| formula | symmetry | system | functional | remark | result | observed |
|---|---|---|---|---|---|---|
| GaAl$_{5}$P$_{3}$As$_{3}$ | No. 156 | at p = 4 GPa | r2SCAN | - | volume 20.7 Å³ per atom | - |
| SnSiC$_{2}$ | No. 115 | -3% (110) biaxial strain | MACE-MPA-0 (machine-learned potential) | - | volume 12.9 Å³ per atom | - |
| SrCuMnF6 | P-31c | - | PBE+U | - | enthalpy of formation -2.98 eV per atom | - |
| MgAl4HfN6 | Cm | - | PBEsol | - | enthalpy of formation -1.46 eV per atom | - |
| Ag3In3SnSb | Pmm2 | +2.4% uniaxial strain along [010], other dimensions held | MACE-MPA-0 (machine-learned potential) | - | ΔE vs. the undeformed cell 2.244 meV per atom; uniaxial stress (tension positive) 1.137 GPa | - |
| 3R-calcium disilicide | No. 166 | - | r2SCAN | - | volume 22.5 Å³ per atom | CaSi2 (P-3m1): volume = 22.25 Å³/atom (diffraction) |
| Pb$_{3}$PSb | No. 156 | at p = 2 GPa | PBEsol | - | volume 28.2 Å³ per atom | - |
| NbS2 | P-3m1 | - | PBE+D3(BJ) | without LO-TO splitting | highest optical phonon frequency at Γ 405 cm⁻¹ | NbS2 (3-layer polytype, R3m): highest zone-centre phonon = 450 cm⁻¹ (Raman spectroscopy) |
| wurtzite SiGe | P63mc | - | PBE+SOC | - | theoretical E$_{g}$ 0.30 eV | Si0.5Ge0.5 (alloy, amorphous): optical gap = 1.43 eV (film, hydrogenated a-Si,Ge:H, about 50 at.% Ge, magnetron sputtered, Tauc plot) |
| Hg$_{2}$ZnTe$_{3}$ | No. 44 | uniaxial [100] strain of -2.25%, laterally clamped | PBE | - | average distance from each atom to its closest neighbor 2.729 Å; shortest Te nearest-neighbour distance 2.664 Å; longest Te bond length in the first coordination shell 2.859 Å | - |
| Al2PAs | P-4m2 | - | PBE | without LO-TO splitting | highest optical phonon frequency at Γ 403 cm⁻¹ | - |
| HfZrTi$_{2}$Cr$_{8}$ | No. 156 | - | PBE | - | volume 14.2 Å³ per atom | - |
| Li6TeO6 | R-3 | +1.2% biaxial strain in the (0001) plane | HSE06@PBE | - | theoretical E$_{g}$ 4.85 eV | - |
| In$_{3}$Ga$_{2}$P$_{5}$ | No. 160 | - | SevenNet-0 (machine-learned potential) | - | bulk modulus K 60 GPa | - |
| WS$_{2}$ (tungsten disulfide) | No. 194 | under uniaxial strain of +1.5% in the [1-100] direction | GW (G₀W₀@PBE) | - | theoretical E$_{g}$ 1.34 eV | unstrained WS2 (layer-type, P63/mmc): band gap = 1.35 eV |
| Ta$_{2}$Nb$_{2}$AsP$_{3}$ | No. 25 | under uniaxial strain of +1.2% in the [100] direction | PBEsol | doubtful: the k-mesh, or the interpolation on it, may be too coarse | electronic density of states near the Fermi level (within about 0.2 eV) 0.117 states/eV per atom | - |